Simulation summary

## Ag6SnSb (space group #25), (001) biaxial strain, ε = +3%
DFT (PBEsol) results
remark: doubtful
E(ε) − E(0): 11.72 meV atom⁻¹

## InAl2 (space group #71)
PET-MAD-S 1.6 (machine-learned potential) results
remark: without LO-TO splitting
highest phonon wavenumber at q = 0 (without LO–TO splitting): 284 1/cm

## Ru3Co (space group Pmm2)
DFT-LDA results
remark: doubtful
average electron speed at the Fermi level: 3.526 10⁵ m/s

## WGeSi (space group #72), +2.4% axial strain in the [010] direction
DFT (PBEsol) results
computed bandgap energy: 0.00 eV

## YGaAl2O6 (space group #155), R3 ordering, 25% unlike pairs
MACE-MPA-0 (machine-learned potential) results
relative energy taking the R3 atomic ordering with 100% unlike-species pairs as zero: 62.30 meV atom⁻¹

## TaNbO5 (space group P21/m), -1.2% uniaxial strain along [010]
DFT (PBEsol) results
E(ε) − E(0): 1.620 meV atom⁻¹
uniaxial tensile stress (negative in compression): -2.903 GPa

## NdCo2Pb2 (space group #129)
DFT (PBE) results
formation enthalpy: 0.05 eV per atom

## LiScO2 (space group #141)
DFT (PBEsol) results
minimum optical phonon frequency ω_min at the Γ point (imaginary modes negative): 148.1 1/cm
orientationally averaged electronic relative permittivity εr,∞: 4.319
long-wavelength refractive index n∞ averaged over polarisation directions: 2.078
ne − no: -0.019

## GeSi5N8 (space group #216)
DFT (PBEsol) results
unit-cell edge length a: 7.821 angstrom
density: 4.513 g/cc
⟨dNN⟩: 1.835 angstrom

## westerveldite (FeAs)
PBE+D2 results
remark: doubtful
D(E) averaged from about 0.2 eV below to about 0.2 eV above EF: 0.301 states/eV per atom

## MnFePtNi5 (space group #71)
DFT (PBEsol) results
average volume per atom: 11.4 Å^3/atom

## Ag3Cu3GaSb (space group #160)
DFT (PBE) results
D(E) averaged from about 0.2 eV below to about 0.2 eV above EF: 0.261 states/eV per atom

## TaRuIrCo (space group #47), +2.4% axial strain in the [010] direction
DFT (PBE) results
longest Co bond length in the first coordination shell: 2.746 angstrom
mean strain normal to the load axis: -0.723 %

## InGa4AlN6 (space group #146)
PET-OMat-S+D3(BJ) (machine-learned potential) results
formation enthalpy: -0.66 eV per atom

## BiScO3 (space group #161), P = 2.5 GPa
PET-OMat-S (machine-learned potential) results
average volume per atom: 13.7 Å^3/atom
lab value: BiScO3 (C2) at ambient pressure: volume = 13.73 Å³/atom (diffraction)

## A15 Mo3Ga (space group #223)
DFT (PBE) results
D(E) averaged from about 0.2 eV below to about 0.2 eV above EF: 0.459 states/eV per atom